crystal & space group & system & method & remark & result & measured \\
\hline
Ta5Nb2W5 & C2/m & (001) surface & the study of adsorption in HSE06 (starting from r2SCAN's structures) & on one of two sides that nearly tie & adsorption energy of O by HSE06 -2.168 eV & - \\
Cu₂ZnSiTe₂Se₂ & C2 & - & r2SCAN & - & volume 23.8 Å³ per atom & - \\
zinc telluride & P6₄22 & P(Te) center & a hydrogen-like model (on r2SCAN+rVV10's band mass) & a hydrogen-like estimate & defect's acceptor level, above the valence-band top 0.02 eV; defect's deepest level, from the nearer band edge 0.02 eV & - \\
NaCrTe₂ & P-3m1 & - & r2SCAN & - & volume 26.4 Å³ per atom & - \\
Ca₇CdZn₈O₁₆ & Cm & - & r2SCANh & - & formation energy -2.27 eV per atom & - \\
Mg₄Au₃Ge & P4/mmm & - & r2SCAN & - & density 8.83 g/cm³; energy above competing phases 58 meV/atom; cohesive energy 3.09 eV/atom; states at Fermi level 0.28 per eV per atom & - \\
strontium azide & Fddd & (001) face & r2SCAN & - & surface energy 0.36 J/m² & - \\
Co₇Pd₂₄As & Pm-3m & - & r2SCAN & - & largest atomic moment 2.33 μB; magnetisation 0.56 T; size of the spin polarisation at Fermi level 53 %; lead of parallel spins over the best other order 13 meV per magnetic atom & - \\
Ni₅Cu₃ & R-3m & - & r2SCAN & - & volume 10.8 Å³ per atom & - \\
V₅Mn₆Ga & Immm & (100) face & r2SCAN & - & work function 4.50 eV & - \\
Rb24Pb7SbF48 & P1 & - & HSE06 & - & theoretical band gap 1.36 eV & - \\
Cu₂MnTe₂ & P-3m1 & - & r2SCAN & - & volume 21.3 Å³ per atom & - \\
brannerite-type MgV2O6 & C2/m & - & r2SCAN+rVV10 & - & density 3.76 g/cm³; energy above competing phases -10 meV/atom; cohesive energy 5.90 eV/atom & - \\
Ba₂CuSi & R3m & - & r2SCAN & - & formation energy -0.32 eV per atom & - \\
CaMg₂Bi₂ & P-3m1 & - & HSE06 & - & volume 30.1 Å³ per atom & volume = 29.76 Å³/atom (diffraction) \\
CaZr₂N₃ & Pnma & (101) face & r2SCAN & - & work function 1.47 eV & - \\
Mn4Fe3Al & Cm & - & r2SCAN & - & formation energy -0.02 eV per atom & - \\
InSe & Pnnm & - & HSE06 & - & theoretical least direct gap 1.86 eV; theoretical band gap with spin-orbit coupling 1.17 eV & InSe (layered): smallest direct gap = 1.42 eV (optical); InSe (phase not stated): band gap = 1.25 eV \\
Mg₂IrGa & Fm-3m & - & r2SCAN & - & formation energy -0.26 eV per atom & - \\
CdZnTe₂ & I-42d & - & the study of doping limits (r2SCAN+rVV10, against HSE06's band edges) & - & n-type doping limit below the conduction-band bottom 0.09 eV; p-type doping limit above the valence-band top -0.45 eV; lower doping limit -0.45 eV & - \\
Cu2ZrSe2S & C2/m & - & r2SCAN & - & density 5.50 g/cm³; energy above competing phases -5 meV/atom; cohesive energy 4.52 eV/atom & - \\
Tc₂Si & I4/mmm & - & r2SCAN & - & formation energy -0.43 eV per atom & - \\
Rb₃Sb₂Cl₉ & Pnma & - & r2SCAN+rVV10 & - & magnetic moment 0.00 μB per atom & - \\
corundum-type Mg₄Nb₂O₉ & - & Beᵢ center & the study of a defect (r2SCAN, against HSE06's band edges) & - & defect's formation energy in mid-gap, under the growth that favours it -0.49 eV; interstitial's formation energy in mid-gap, from its element -2.48 eV & - \\
SrCaLa₈Si₆O₂₆ & P3 & (0001) face & r2SCAN & may be polar & surface energy 1.66 J/m² & - \\
Sc₅Ge₂Se₂ & Cmce & - & r2SCAN+rVV10 & - & density 4.98 g/cm³; energy above competing phases 72 meV/atom; cohesive energy 5.15 eV/atom; states at Fermi level 0.61 per eV per atom & - \\
Pt₄Te₃Cl₄ & P-1 & - & HSE06+D3 & - & formation energy -0.44 eV per atom & - \\
clerite (MnSb₂S₄) & - & - & r2SCAN+rVV10 & - & elongation of the equilibrium shape 1.15; flatness of the equilibrium shape 1.196; share of the equilibrium shape on its main form of face 21 %; mean surface energy of the equilibrium shape 0.47 J/m²; formation energy of a 5 nm particle -0.459 eV per atom; sphericity of the equilibrium shape 0.93 & - \\
Ag₈GaAl₂ & P2₁/m & (010) face & r2SCAN & - & surface energy 0.89 J/m² & - \\
L10 iron platinum & - & V(Fe)× center & r2SCAN & - & change of the net moment by a vacancy -1.93 μB & - \\
Ta54N & P-4m2 & no spin & r2SCAN & - & formation energy -0.03 eV per atom & - \\
orthorhombic Gd₂TiO₅ & - & - & r2SCAN (on a learned potential's structures, which DFT didn't relax again where its forces were small, with any size correction from that potential's own relaxations) & - & migration barrier for interstitial Cu along the easiest path 0.209 eV & - \\